| Crystal | Symmetry | System | Theory | Remark | Result | experimental value |
|---|---|---|---|---|---|---|
| Sn4CSi3 | Amm2, no. 38 | (001) plane strained biaxially by +1% | r2SCAN meta-GGA | - | cell volume per atom 25 Å³ per atom | - |
| AlGaTeSSe | Pc, no. 7 | under +3.38% shear between [100] and [010] | B1WC | - | calculated direct gap Eg,dir 2.787 eV | - |
| La2Rh4FeSb3 (lanthanum rhodium iron antimonide) | P-4m2, no. 115 | - | PET-OMat-S (machine-learned potential) | - | C44 44.23 GPa; Poisson's ratio νH in the Hill approximation 0.354; polycrystalline P-wave velocity 4.397 km s⁻¹; polycrystalline shear wave velocity 2.089 km s⁻¹; θD from the mean sound velocity 253.7 K | - |
| Cu-Al compound Cu5Al3 | P3m1, no. 156 | - | DFT (PBEsol) | doubtful | DOS near EF (about ±0.2 eV) 0.339 states/eV per atom | - |
| SiAsS3 | C2/m, no. 12 | - | TASK | - | strong-absorption edge at α = 10 × 10⁴ cm⁻¹ 2.635 eV; reflectance at 589 nm 26.96 %; optical constant n at 589 nm 3.160; extinction coefficient k at 589 nm 0.000; optical constant n at 193 nm 1.382; extinction coefficient k at 193 nm 1.235 | - |
| MgZn4Se4Te | Imm2, no. 44 | (001) plane strained biaxially by -3.6% | PET-MAD-S 1.6+D3(BJ) (machine-learned potential) | - | cell volume per atom 23 Å³ per atom | - |
| Sr2YScAg4Zn4 | C2/m, no. 12 | - | PET-OMat-S (machine-learned potential) | without LO-TO splitting | maximum zone-center phonon frequency (no LO-TO splitting) 181 1/cm | - |
| In2Ge (indium germanide) | Fm-3m, no. 225 | - | PET-OMat-S (machine-learned potential) | - | lowest optical phonon frequency at Γ (imaginary shown as negative) 87.70 1/cm | - |
| In3GaAs4 (indium gallium arsenide) | I4/mmm, no. 139 | under 1.5 GPa | r2SCAN meta-GGA | - | cell volume per atom 22 Å³ per atom | - |
| Sr6IrO (strontium iridium oxide) | P-31m, no. 162 | +1.6% [0001] uniaxial strain | vdW-DF3-opt2 | - | DOS near EF (about ±0.2 eV) 0.673 states/eV per atom | - |
| Mg3Ga2O6 | R3m | - | DFT (PBEsol) | - | conduction-band effective mass 0.28 m_0 | - |
| Ta-W compound Ta7W | Cmmm, no. 65 | +2% [100] uniaxial strain | OFR2 | - | DOS near EF (about ±0.2 eV) 1.234 states/eV per atom | - |
| LaLuAg2O6 | R32 | - | r2SCAN meta-GGA | - | ΔEf -1.8 eV/atom | - |
| C4HClN2S2 | P2_1/c, no. 14 | under 1.5 GPa | rVV10 | - | cell volume per atom 15 Å³ per atom | C4HClN2S2 (P21/c) at ambient pressure: volume 16.40 Å³/atom (100 K, diffraction) |
| Ga3Al3P4N2 | P3m1, no. 156 | (11-20) plane strained biaxially by -3.6% | PBE0 | - | cell volume per atom 16 Å³ per atom | - |
| C9H5N | P-1, no. 2 | (001)-plane biaxial strain: +1.5%, cell clamped out of plane | HLE16 | doubtful | hole eff. mass (directional harmonic avg.) 4.973 m_0 | - |